1. PrBi<sub>2</sub>O<sub>4</sub>I in P4/mmm, No. 123, at a pressure of 8 GPa: PET-OMat-S (machine-learned potential) volume 17.8 Å³/atom [measured: PrBi2O4I (P4/mmm) at ambient pressure: volume 18.94 Å³/atom (diffraction)]
2. cubic Rb<sub>2</sub>KFeF<sub>6</sub>: PBEsol largest spin moment on one atom 3.911 μB
3. bcc In: r²SCAN volume 26.3 Å³/atom [measured: In (I4/mmm): volume 26.02 Å³/atom (diffraction)]
4. Zn<sub>2</sub>SnGeO<sub>6</sub> in R3, No. 146, +2.25% biaxial strain parallel to (0001), zero out-of-plane strain: PBEsol theoretical band gap 1.49 eV
5. huntite-type LaFe<sub>3</sub>B<sub>4</sub>O<sub>12</sub>, +0.75% (0001) biaxial strain: PBEsol (remark: not the ground state) theoretical band gap 0.44 eV
6. Ag<sub>6</sub>BSi<sub>2</sub> in P-62m, No. 189: SevenNet-0 (machine-learned potential) (remark: without LO-TO splitting) highest zone-center phonon 356 cm-1
7. CsGeBr<sub>3</sub> in Pm-3m, No. 221, lattice fixed to that of CsSnBr<sub>3</sub>: PBE hole mass (harmonic mean over directions) 0.165 m_e
8. VHfCN in P4/mmm: revPBE (remark: doubtful) magnetic moment 0.06 μB/atom